Simulation summary

AgInTeSe (Cc), temperature: 300, bands: hse06, carriers: holes, doping: 19 by derived from AMSET without the carriers' screening of phonons (r2SCAN's bands fitted to HSE06's, with spin-orbit coupling), and from the phonons' Boltzmann equation (r2SCAN+rVV10) -> peak p-type ZT at 300 K with the calculated lattice thermal conductivity 0.173
CsLuS2 (No. 194) by r2SCAN -> V/N 27.8 Å3/atom
Mg2ZnN2 (No. 139) by HSE06 -> 300 K lattice thermal conductivity (LTC) along a from the Peierls–Boltzmann equation using HSE06 47.76 W/(m·K), HSE06 phonon thermal conductivity in the b direction at 300 K from Boltzmann transport theory 47.76 W/(m·K), c-axis lattice thermal conductivity at 300 K from the Boltzmann transport equation with HSE06 46.35 W/(m·K), phonon mean-free-path at a normalised accumulated thermal conductivity of 0.5 at 300 K (Peierls–Boltzmann equation, HSE06) 99.0 nm, average lattice thermal conductivity without isotope scattering at 300 K from the Boltzmann transport equation using HSE06 55.20 W/(m·K), τ_4ph⁻¹/τ_tot⁻¹ for heat-carrying phonons at T = 300 K (HSE06, Boltzmann equation) 4.8 %
9R-barium metagermanate, temperature: 300 by PBEsol -> lattice thermal conductivity κl parallel to c at T = 300 K from Boltzmann transport calculations with the PBEsol functional 3.28 W/(m·K)
MgZrN2 (No. 141) by r2SCAN -> ΔHf -1.62 eV per atom
Zn3Al2 (R-3m) by r2SCAN -> computed band gap Eg 0.00 eV
La3RhSn (Pnma) by r2SCAN -> net spin moment 0.00 μB/atom
SrCu2As2 (No. 139) by r2SCAN+rVV10 -> spectral bandwidth of optical hyperbolicity 0.68 eV, C*ab 8, CIE L* 73, a* (CIE 1976 L*a*b*) -6, b* (yellowness/blueness) 6, lowest of the three principal plasma energies 3.52 eV
YCo2B2 (No. 139) by r2SCAN -> V/N 11.8 Å3/atom [observed: volume 11.84 Å³/atom (diffraction)]
LaY3Mn4Si4 (P4mm) by r2SCAN+rVV10 -> largest local moment 3.61 μ_B, saturation magnetic polarisation Js 0.00 T, abs((N_↑ − N_↓)/(N_↑ + N_↓)) at EF 0.00 %, E(lowest non-FM order) − E(FM) -194 meV per magnetic atom
CuSiAsS (No. 160), (11-20) surface plane by r2SCAN -> ionization potential (IP) 5.00 eV
Ti2ZnN MAX phase, (0001) surface plane by r2SCAN -> surface energy σ 1.97 J m⁻²
PtTe (No. 166) by vdW-DF3-opt2 -> V/N 23.0 Å3/atom [observed: volume 22.65 Å³/atom (diffraction)]
LuSc(BO3)2 (No. 148) by r2SCAN -> net spin moment 0.00 μB/atom
V2O3F3 (P1) by r2SCAN -> largest local moment 0.44 μ_B, saturation magnetic polarisation Js 0.00 T, E(lowest non-FM order) − E(FM) -8 meV per magnetic atom
cubic zirconium oxide (No. 225) by r2SCAN+rVV10 -> ρ_calc 6.25 g/cm3, decomposition energy (negative if stable) 46 meV per atom, cohesive energy 7.65 eV per atom [observed: density 6.09 g/cm³ (cubic, theoretical (fully dense)); ZrO2 (monoclinic, P21/c): cohesive energy 7.562 eV per atom (0 K)]
Cu2SiTe2Se (No. 36) by r2SCAN -> G-modulus 29 GPa, E 74 GPa
YPd7As2 (No. 139), (116) surface plane by r2SCAN -> WF 4.56 eV
YNi2Ga2 (P4/nmm) by r2SCAN+rVV10 (remark: the magnetic order is undecided) -> net spin moment 0.00 μB/atom
padmaite (BiPdSe) by r2SCAN -> ΔHf -0.41 eV per atom
Ca2NiWO6 (No. 225) by r2SCAN+U -> net spin moment 0.00 μB/atom
CuTaS3 (Pnma) by HSE06+D3 -> V/N 18.7 Å3/atom [observed: volume 19.80 Å³/atom (diffraction)]
Sr3Ga2N4 (No. 52) by r2SCAN -> max. principal κL (300 K, BTE, r2SCAN) 3.14 W/(m·K)
CaSnF4 (No. 129) by HSE06 -> computed direct band gap 4.62 eV, computed Eg (with SOC) 4.46 eV
chromium orthovanadate-III, start: r²SCAN by G0W0@r2SCAN -> G0W0 quasiparticle band gap (r2SCAN starting point) 3.33 eV, smallest same-spin direct gap from G0W0 on top of r²SCAN 3.51 eV, CBM spin splitting (G0W0, r²SCAN starting point) 0.00 eV, valence band edge spin splitting (G0W0 on r2SCAN) 0.00 eV [observed: band gap 2.62 eV (orthorhombic CrVO4-type (phase III), powder, 300 K, optical absorption)]
TiGa2 (I41/amd) by r2SCAN -> net spin moment 0.00 μB/atom
InGa7As8 (No. 216) by derived from AMSET without the carriers' screening of phonons (r2SCAN's bands fitted to HSE06's, with spin-orbit coupling), and from the phonons' Boltzmann equation (r2SCAN) -> figure of merit zT at 600 K and optimal hole doping, with κl scaled from its 300 K value 0.162
Ga2S5 (No. 12) by an independent-particle absorption spectrum (r2SCAN, shifted to HSE06's gap) -> computed offset of the absorption edge above Eg 0.69 eV, birefringence Δn at 589 nm 1.292, 589 nm refractive index 3.19
CsTbO2 (No. 194) by HSE06 (remark: 4f levels left out) -> computed direct band gap 4.44 eV, computed Eg (with SOC) 4.19 eV
Ag5Hg4P8Cl5 (C2/m) by a photodiode's simulation (drift-diffusion, with HSE06's gap and carriers and r2SCAN+rVV10's spectrum) (remark: for evenly absorbed light, since the calculation absorbs none) -> photodiode cut-off frequency 2.91 GHz, saturation current density J_sat 2333.2 A/cm²
Cs3Sn2I7 (No. 139) by HSE06 -> computed band gap Eg 1.09 eV
Sr6SnO8 (No. 225) by HSE06 -> ΔHf -2.59 eV per atom